Computed values

With mBJ, we obtain for Sn2SSe3 in P3m1 (-0.75% biaxial strain in the (0001) plane) (remark: doubtful) a mh* (harmonic average over directions) of 0.647 m_e.
With DFT-PBE, we obtain for orthorhombic ordered InP0.25Sb0.75 in Pmm2, orthorhombic a shear modulus (VRH average) of 21.15 GPa, a VRH Young's modulus of 54.10 GPa, a Poisson's ratio from the Hill-averaged bulk and shear moduli of 0.279, a Vickers hardness (empirical model) of 3.194 GPa, a polycrystalline longitudinal elastic wave velocity vl of 3.622 km s⁻¹ and a transverse elastic wave velocity in the polycrystal of 2.005 km s⁻¹.
Calculations on tetragonal Cu2GaAlS4 in I-4, tetragonal with DFT-PBE yield a V/N of 18.9 Å³/atom.
When unstrained MgTi2O5 (Cmcm) is measured, the volume is 11.37 Å³/atom (diffraction). With DFT-r2SCAN, we obtain for pseudobrookite magnesium dititanate (+1% (100) biaxial strain) a V/N of 11.5 Å³/atom.
With PBE+D3(BJ), we obtain for NbWS3Te in P3m1 (on the lattice of NbVS3Te) an average DOS within approximately ±0.2 eV of the Fermi level of 0.468 states/eV per atom.
Experiment gives Ta2O5 (Amm2) at ambient pressure a band gap of 4.0 eV (powder, diffuse reflectance). Calculations on Ta2O5 in Pmmn (at 12 GPa) with HSE06@PBE yield a theoretical band gap of 4.04 eV.
Calculations on hexagonal ordered AlSe0.5S0.5 in P-6m2, hexagonal with revPBE+D3(BJ) yield a V/N of 21.9 Å³/atom.
With DFT-PBE, we obtain for rhombohedral MnPdTi2O6 in R3, rhombohedral (same cell size and shape as MnNiTi2O6) an average DOS within approximately ±0.2 eV of the Fermi level of 0.838 states/eV per atom, a spin polarization near the Fermi level of 12.59 % and a maximum site-projected spin moment of 3.707 μ_B.
With RPBE, we obtain for PdAuSn8 in C222 (remark: doubtful) an average DOS within approximately ±0.2 eV of the Fermi level of 0.433 states/eV per atom.
Calculations on orthorhombic Sc2PbHfO6 in Pmn21, orthorhombic with DFT-HSE06 yield a theoretical lowest direct band-gap energy E_dir of 4.436 eV.
Calculations on monoclinic Ti3Nb2Cr3N8 in Pm, monoclinic with MACE-MPA-0 (machine-learned potential) yield a formation energy of -1.05 eV atom⁻¹.
With revPBE, we obtain for Ga2AlSb3 in I-4m2 a formation energy of -0.19 eV atom⁻¹.
With DFT (LDA), we obtain for trigonal ordered W0.5Mo0.5N in P-3m1, trigonal an average DOS within approximately ±0.2 eV of the Fermi level of 0.449 states/eV per atom and a mean Fermi speed of 7.224 10⁵ m/s.
With DFT-PBEsol, we obtain for Ga5AlAs6 in R3 (+1.2% biaxial strain in the (0001) plane) a V/N of 23.1 Å³/atom.
With DFT-PBEsol, we obtain for hexagonal Ta4Ti2C3N3 in P-62m, hexagonal a crystallographic density Dx of 11.64 g cm⁻³, an average nearest-neighbour interatomic distance of 2.199 Å, a unit cell dimension a of 5.129 Å, a c of 5.620 Å and a mean distance d_avg of the 6 nearest atoms from the Ti site of 2.218 Å.
Calculations on orthorhombic Li4TeSeO8 in Amm2, orthorhombic (+3% biaxial strain parallel to (001), zero out-of-plane strain) with SCAN yield a mh* (harmonic average over directions) of 3.000 m_e.